DFT results

## NbAlSr2O6 (P-3m1)
r2SCAN results
volume: 12.2 Å³ per atom

## GaAu2Sc (Fm-3m)
r2SCAN results
volume: 17.7 Å³ per atom

## PbRh6As4 (P-6m2)
r2SCAN results
volume: 15.8 Å³ per atom

## PtEr2 (Pnma)
r2SCAN results
volume: 23.9 Å³ per atom
observed: volume = 23.92 Å³/atom (diffraction)

## ThSnSb3 (P4/nmm)
r²SCAN+rVV10 results
volume: 29.3 Å³ per atom

## AlSr2SbO6 (Fm-3m)
r2SCAN results
volume: 11.7 Å³ per atom

## IrPtCl7F (C2)
r²SCAN+rVV10 results
volume: 23.2 Å³ per atom

## ZnPb3Ge5O14 (P321)
r2SCAN results
volume: 13.6 Å³ per atom

## SrNaAs (P-62m)
r²SCAN+rVV10 results
volume: 26.7 Å³ per atom
observed: volume = 27.04 Å³/atom (diffraction)

## LaB2C2 (P4/mbm)
r2SCAN results
volume: 11.6 Å³ per atom
observed: volume = 11.55 Å³/atom (diffraction)

## SnGaO3Cl (R-3)
r²SCAN+rVV10 results
volume: 19.8 Å³ per atom

## TiCs2S3 (Cmcm)
r²SCAN+rVV10 results
volume: 30.6 Å³ per atom

## ThTeI2 (C2/m)
r²SCAN+D4 results
volume: 37.9 Å³ per atom

## RuThC2 (Amm2)
r²SCANh results
volume: 14.4 Å³ per atom

## MnNdSbO (P4/nmm)
r2SCAN results
volume: 20.9 Å³ per atom

## AuThLa (Pnma)
r²SCAN+rVV10 results
volume: 29.2 Å³ per atom

## MgCaF4 (I41/a)
r2SCAN results
volume: 12.4 Å³ per atom

## Bi3Ni2Ho2Sb (P4mm)
r2SCAN results
volume: 23.3 Å³ per atom

## Ba2ZnCl6 (P21)
r²SCAN+rVV10 results
volume: 29.4 Å³ per atom

## Hf2BBi2 (P-3m1)
r2SCAN results
volume: 23.9 Å³ per atom

## AlMgLi3Te2Se2 (Pnma)
r²SCAN+rVV10 results
volume: 24.0 Å³ per atom

## cubic MgKCl3
r²SCAN+rVV10 results
volume: 24.1 Å³ per atom

## PtY2Lu (Pna21)
r2SCAN results
volume: 27.1 Å³ per atom

## Pd2ScY (Fm-3m)
r²SCAN+rVV10 results
volume: 19.4 Å³ per atom